Formula & Space group & Case & lab value & Functional & Remark & net magnetic moment μ [μ_B/atom] \\
\hline
CaTiCo$_{10}$ & No. 191 & (0001) in-plane biaxial strain of -3% & - & DFT (PBEsol) & doubtful & 1.12 \\
HfFe$_6$Ge$_6$ & No. 191 & moments aligned ferromagnetically & - & DFT (PBEsol) & - & 0.60 \\
Zn3Mn & Pm-3m & on the lattice of Ni3Mn & - & DFT-LDA & - & 0.31 \\
RuCo3 & C2/m & - & - & DFT (PBE) & - & 1.04 \\
CoNiPBr & No. 156 & - & - & revPBE & - & 0.50 \\
RuV$_3$O$_8$ & No. 47 & - & - & DFT (PBEsol) & - & 0.04 \\
NbTi$_3$O$_8$ & No. 21 & - & - & DFT (PBE) & - & 0.04 \\
ZnMnSeTe & No. 166 & AFM, alternating (10-10) planes & - & DFT-LDA & - & 0.00 \\
PaCl4 & I41/amd & - & - & DFT (r2SCAN) & - & 0.20 \\
CsKCoF$_4$ & No. 1 & - & - & PBE+U & - & 0.00 \\
Gd5Ga2As & Amm2 & - & - & PBE+U & - & 4.75 \\
HfV$_3$O$_8$ & No. 6 & - & - & DFT (r2SCAN) & - & 0.25 \\
RuCo$_4$Cu & No. 12 & +2.4% axial strain along [100] at fixed cross-section & - & DFT (PBE) & - & 1.07 \\
LaCrO3 & Pnma & spins ferromagnetic & - & hybrid DFT (HSE06) & - & 0.60 \\
L10 NiFe & P4/mmm & +3% biaxial strain in the (100) plane, other dimensions held & unstrained Fe0.5Ni0.5 (alloy, Fm-3m): saturation moment per atom = 1.65 μB (magnetisation) & DFT (PBE) & - & 1.62 \\
VO$_2$ & No. 87 & under 5 GPa pressure & - & DFT-LDA & - & 0.33 \\
paramelaconite (Cu$_4$O$_3$) & - & (001) in-plane biaxial strain of +3.6% & - & DFT-LDA & - & 0.07 \\
RuNiCo & No. 156 & - & - & DFT (PBE) & - & 0.00 \\
SrCr2As2 & I4/mmm & +3.6% uniaxial strain along [001] & - & DFT (PBE) & - & 0.00 \\
TaReS$_4$ & No. 187 & - & - & rVV10 & - & 0.04 \\
Ce$_3$In & No. 221 & (110) in-plane biaxial strain of +1.5% & - & DFT (PBEsol) & - & 0.59 \\
MnFePt2 & P4/mmm & - & - & DFT (r2SCAN) & - & 0.00 \\
Pb$_5$Ti$_3$Mn$_2$O$_{15}$ & No. 25 & - & - & PBE+U & - & 0.24 \\
ordered EuS$_{0.5}$Te$_{0.5}$ & No. 123 & - & - & HSEsol & - & 3.50 \\
BiFeO$_3$ & No. 161 & - & BiFeO3 (perovskite): saturation moment per atom = 0.01 μB (in a saturating field, 5 K, weak ferromagnetism of canted antiferromagnet, epitaxial film, SQUID magnetometry) & DFT (PBEsol) & not the ground state & 0.64 \\
NiCoPt2 & Cmmm & +1% biaxial strain in the (010) plane & - & vdW-DF-cx & - & 0.81 \\
Hg$_4$Cr$_2$As$_3$I$_3$ & No. 6 & (100) in-plane biaxial strain of -1.5% & - & DFT-LDA & - & 0.66 \\
Mn4ZnO8 & C2/m & - & - & DFT (PBE) & - & 0.15 \\
Ti3Co20C6 & Fm-3m & - & - & DFT (PBE) & - & 0.48 \\
YRu$_3$GaBi & No. 187 & - & - & DFT (PBEsol) & doubtful & 0.11 \\
Ag$_2$CoF$_4$ & No. 55 & - & - & DFT (r2SCAN) & - & 0.43 \\
La$_2$TiFeO$_6$ & No. 123 & under 5 GPa pressure & - & rVV10 & doubtful & 0.02 \\